DFT results

Formula  Symmetry  System  Functional  Remark  Result  observed
chalcopyrite CuAlS2  I-42d  -  hybrid DFT (HSE06)  -  calculated smallest direct gap 3.195 eV  band gap = 3.5 eV (optical absorption and thermoreflectance)
Mg2CdZnS4  Cm  at 1.5 GPa  DFT (r2SCAN)  -  calculated smallest direct gap 2.732 eV  -
monoclinic Br4 Cl2 Cs1 Li1 Te1  No. 5  under 2 GPa pressure  DFT (r2SCAN)  -  calculated smallest direct gap 2.840 eV  -
monoclinic CdAl2O4 (cadmium aluminate)  No. 11  -2% (001) biaxial strain  hybrid DFT (HSE06)  -  calculated smallest direct gap 4.080 eV  -
tetragonal As1 Li2 S4 Tl1  No. 121  +0.5% (100) biaxial strain  hybrid DFT (HSE06)  -  calculated smallest direct gap 2.522 eV; median energy of the optical transitions 6.782 eV; energy relative to the unstrained cell 0.102 meV/atom; mean in-plane stress, positive in tension 0.195 GPa  -
tetragonal Cd1 Hg1 Se8 Si2 Tl4  No. 111  lattice parameters set to Tl4CdHgSi2Te8 values  evGW0@r2SCAN  -  calculated smallest direct gap 2.079 eV; median energy of the optical transitions 5.246 eV  -
rhombohedral Ge4 S1 Te3  No. 160  +0.5% (0001) biaxial strain  DFT-PBEsol  doubtful: the gap is so narrow that the bands may be crossed or inverted  calculated smallest direct gap 0.135 eV  -
rhombohedral Ge4 Si1  No. 166  +2% (11-20) biaxial strain  hybrid DFT (HSE06)  -  calculated smallest direct gap 0.745 eV  Si0.2Ge0.8 (hexagonal (lonsdaleite, 2H) random alloy, P63/mmc): band gap = 0.57 eV (nanostructure, 4 K, photoluminescence)
pyrochlore Lu2Pt2O7  -  -  DFT (r2SCAN)  -  calculated smallest direct gap 2.355 eV  -
monoclinic Ge5 Se1 Sn1 Te5  No. 8  -  hybrid DFT (HSE06)  -  calculated smallest direct gap 0.853 eV  -
cubic Ca3 Ge1 O5  No. 215  -0.5% (001) biaxial strain  HSEsol  -  calculated smallest direct gap 4.041 eV  -
tetragonal Cd6 Mg1 S8 Zn1  No. 111  under 2 GPa pressure  hybrid DFT (HSE06)  -  calculated smallest direct gap 2.612 eV  -
orthorhombic Be2 C3  No. 58  -  MN12-L  -  calculated smallest direct gap 2.837 eV  -
triclinic C5H4As2O3Se2  No. 2  under 2 GPa pressure  HSE06+D3  -  calculated smallest direct gap 2.168 eV  -
rhombohedral lanthanum gallate  -  +5.4% shear deformation between [0001] and [1-100]  hybrid DFT (HSE06)  -  calculated smallest direct gap 5.541 eV; hole mass (harmonic mean over directions) 1.234 m_e; energy relative to the unstrained cell 8.938 meV/atom; shear stress 4.532 GPa  unstrained LaGaO3 (Pnma): band gap = 4.4 eV
Mg3SiS2F6  P-3m1  -  DD-r2SCANH  -  calculated smallest direct gap 6.493 eV  -
GaAlPAs  Pmm2  at 3 GPa  GW (G₀W₀@r2SCAN)  -  calculated smallest direct gap 2.189 eV  -
monoclinic Ge3 Si5 Sn2  No. 8  uniaxial [001] strain of -0.75%  mBJ  -  calculated smallest direct gap 0.830 eV  -
trigonal Br1 H1 I1 Lu1  No. 164  -  HSE06+D3(BJ)  -  calculated smallest direct gap 4.246 eV; hole mass (harmonic mean over directions) 1.091 m_e  -
trigonal Lu2 S2 Te1  No. 164  -  CAM-B3LYP  -  calculated smallest direct gap 5.821 eV  -
triclinic C19H14F6N2  No. 2  -  MGGAC  -  calculated smallest direct gap 2.192 eV  -
tetragonal Lu1 Rh2 Sc1 Te2  No. 115  -  DFT (r2SCAN)  -  calculated smallest direct gap 0.306 eV  -
trigonal S1 Se9 Sn3 Zr2  No. 156  -  HSE06+D3  -  calculated smallest direct gap 1.626 eV  -
rhombohedral Au1 O3 V1  No. 148  -  hybrid DFT (HSE06)  -  calculated smallest direct gap 1.575 eV; median energy of the optical transitions 5.439 eV  -